When KLiS (space group P6_3/mmc, hexagonal) is calculated with r²SCAN+D4, the calculated widest gap near the Fermi level is 3.412 eV and the calculated gap between filled and empty levels is 3.412 eV.

We ran HISS on a Cu_i[0] center in NbVI6 (space group P-31m, trigonal) (cell size N_atoms = 24) (remark: doubtful) and found that its calculated widest gap near the Fermi level is 0.736 eV and its net spin moment of the cell is 5 μB.

When an As_Se center (site 3 of 3) in Mo4Se7S (space group R3m, rhombohedral) (1/14 substitution) is calculated with HSE06+D3(BJ), the calculated widest gap near the Fermi level is 0.468 eV and the calculated gap between filled and empty levels is 0.000 eV.

We ran hybrid DFT (HSE06) on MgCdIn4O8 (space group C2/m, monoclinic) and found that its calculated widest gap near the Fermi level is 1.969 eV and its calculated gap between filled and empty levels is 1.969 eV.

When a K_Ca center (site 1 of 2) in calcium orthovanadate (space group C2/m, monoclinic) (16.7% K doping) is calculated with HSEsol, the calculated widest gap near the Fermi level is 4.184 eV, the calculated gap between filled and empty levels is 0.000 eV, the net spin moment of the cell is 1 μB and the largest spin moment on one atom is 0.209 μB. As measured, undoped Ca3V2O8 (R3c) has an optical gap of 3.5 eV (fundamental absorption boundary, optical absorption).

We ran DFT (r2SCAN) on a V_Br[0] center in RbMnCl2Br (space group I4/mcm, tetragonal) (cell size N_atoms = 30) and found that its calculated widest gap near the Fermi level is 3.009 eV and its calculated gap between filled and empty levels is 0.000 eV.

We ran DFT (r2SCAN) on a neutral Si vacancy (site 2 of 2) in keatite (SiO2) (space group P43212) (36-atom cell) and found that its calculated widest gap near the Fermi level is 3.744 eV and its calculated gap between filled and empty levels is 1.311 eV. Measurements on undoped SiO2 (P3121) find a band gap of 8.6 eV (XPS valence edge plus core-level electron energy loss onset).

When Ru substituting for Ti (site 1 of 2) in hexagonal BaTiO3 (space group P63/mmc) (1 in 6) is calculated with hybrid DFT (HSE06) (remark: doubtful: the run may have ended in a false, metastable or unconverged electronic or spin state), the calculated widest gap near the Fermi level is 1.294 eV and the calculated gap between filled and empty levels is 0.000 eV. When BaTiO3 (P4mm) is measured, the band gap is 3.3 eV (n-type).

When Br substituting for S (site 2 of 3) in Ba2Sn3S8 (space group C2/m) (1 in 16) is calculated with hybrid DFT (HSE06), the calculated widest gap near the Fermi level is 1.624 eV and the calculated gap between filled and empty levels is 0.000 eV.

When a Ti_Zn center in zinc-blende ZnS (space group F-43m, cubic) (1/16 substitution) is calculated with DFT-PBEsol, the calculated widest gap near the Fermi level is 2.131 eV and the calculated gap between filled and empty levels is 0.000 eV. As measured, undoped ZnS (zincblende, F-43m) has a band gap of 3.66 eV (300 K, direct).

We ran BEEF-vdW on a V_Rb[0] center in CsRbSn2O3 (space group R-3m, rhombohedral) (cell size N_atoms = 28) and found that its calculated widest gap near the Fermi level is 1.473 eV and its calculated gap between filled and empty levels is 0.000 eV.

We ran r²SCAN0+SOC on Cd7S5Se2 (space group I-4m2, tetragonal) and found that its calculated widest gap near the Fermi level is 2.659 eV and its calculated gap between filled and empty levels is 2.659 eV.

We ran r²SCAN+rVV10 on a V_Li[0] center in LiLuNiSn (space group F-43m, cubic) (cell size N_atoms = 32) and found that its calculated widest gap near the Fermi level is 0.427 eV and its calculated gap between filled and empty levels is 0.000 eV.

When W substituting for Ga in zinc-blende GaSb (space group F-43m) (1 in 16) is calculated with r²SCAN+rVV10, the calculated widest gap near the Fermi level is 0.266 eV and the calculated gap between filled and empty levels is 0.000 eV. Experiment gives undoped GaSb (sphalerite, F-43m) a band gap of 0.72 eV (at Γ).

We ran DFT (r2SCAN) on a H_O center (3-fold site) in M-type lutetium tantalate (space group C2/c, monoclinic) (6.25% H doping) and found that its calculated widest gap near the Fermi level is 3.529 eV and its calculated gap between filled and empty levels is 0.811 eV.

When a Re_Li center in lithium niobite (LiNbO2) (1/8 substitution) is calculated with r²SCAN+D3(BJ), the calculated widest gap near the Fermi level is 0.636 eV and the calculated gap between filled and empty levels is 0.636 eV.

We ran RS-DDH on an As_P center in Ga2PSb (space group I-42d, tetragonal) (1/10 substitution) and found that its calculated widest gap near the Fermi level is 1.263 eV and its calculated gap between filled and empty levels is 1.263 eV.

We ran DFT-PBEsol on chalcopyrite cadmium silicon arsenide and found that its calculated widest gap near the Fermi level is 0.587 eV and its calculated gap between filled and empty levels is 0.587 eV. Measurements on it find a band gap of 1.55 eV (chalcopyrite, 298 K, direct).

We ran WC on wurtzite indium phosphide (space group P6_3mc, hexagonal) and found that its calculated widest gap near the Fermi level is 0.509 eV and its calculated gap between filled and empty levels is 0.509 eV. When InP (P63mc) is measured, the band gap is 1.42 eV (nanostructure, 300 K, photoluminescence).

We ran r²SCAN0 on a neutral Au vacancy in CsRbAuP (space group Amm2) (32-atom cell) (remark: doubtful) and found that its calculated widest gap near the Fermi level is 1.076 eV and its calculated gap between filled and empty levels is 1.076 eV.

We ran DD-r²SCANH on a V_O[0] center (next to 1 Mg, 2 Si and 1 Zn) in MgZn3Si2O8 (space group Imm2, orthorhombic) (cell size N_atoms = 28) and found that its calculated widest gap near the Fermi level is 4.158 eV and its calculated gap between filled and empty levels is 4.158 eV.

We ran hybrid DFT (HSE06) on an Ag_Se[0] center (next to 1 Ag, 2 Na and 3 Y) in NaY2AgSe4 (space group P2/m, monoclinic) (cell size N_atoms = 32) and found that its calculated widest gap near the Fermi level is 2.264 eV and its calculated gap between filled and empty levels is 0.000 eV.

When Cd2Zn2S3Te (space group P3m1, trigonal) is calculated with HISS (remark: doubtful), the calculated widest gap near the Fermi level is 0.816 eV.

When N substituting for O (site 4 of 5) in NaNb3O8 (space group Pmmn) (1 in 32) is calculated with hybrid DFT (HSE06), the calculated widest gap near the Fermi level is 2.912 eV, the calculated gap between filled and empty levels is 2.912 eV, the net spin moment of the cell is 1 μB and the largest spin moment on one atom is 0.706 μB.